Experiment gives C14H14Cl2N2OZn (P-1) a volume of 11.29 Å³/atom (293 K, diffraction). Calculations on C14H14Cl2N2OZn [P-1, triclinic] with rVV10 yield a V/N of 11 Å^3/atom. Calculations on Ta2CoIrGe2 [Pmc21, orthorhombic] with PBEsol yield a V/N of 14 Å^3/atom. With SCAN, we obtain for Zr3TiN [Pm-3m] a V/N of 18 Å^3/atom. Calculations on K2RuI6 [Fm-3m, cubic] with PBEsol (remark: doubtful: the smearing may have much effect on the result) yield a total magnetic moment per atom of 0.2 μB/atom. With rev-vdW-DF2, we obtain for ordered Ta2Se0.25S0.75 [I4mm, tetragonal] (under an applied pressure of 3 GPa) a V/N of 17 Å^3/atom. With HSE06, we obtain for NbLi7 [Fm-3m, cubic] a min. optical phonon freq. at Γ (imag. as negative) of -46.78 1/cm. Experimentally, unstrained Cu2HgGeS4 (I-42m) has a volume of 19.84 Å³/atom (diffraction). With LDA, we obtain for stannite Cu2HgGeS4 [I-42m] (+1% biaxial strain in the (100) plane) a V/N of 19 Å^3/atom. Calculations on CoIn2 [Fm-3m] with PET-OMat-S (machine-learned potential) yield a min. optical phonon freq. at Γ (imag. as negative) of 136.3 1/cm. Calculations on LaYAg3Zn [Cm] with SevenNet-l3i5 (machine-learned potential) yield an enthalpy of formation of -0.3 eV/atom. Calculations on MnCr2O8 [P-3] (spins parallel) with rev-vdW-DF2 yield a total magnetic moment per atom of 0.3 μB/atom. Calculations on Ag2HgSiSe4 [I-42m] with optPBE-vdW yield a V/N of 27 Å^3/atom. Measurements on SiO2 (C2/c) find a volume of 11.38 Å³/atom (diffraction). With HSE06, we obtain for coesite (silicon(IV) oxide) [C2/c, monoclinic] a V/N of 12 Å^3/atom.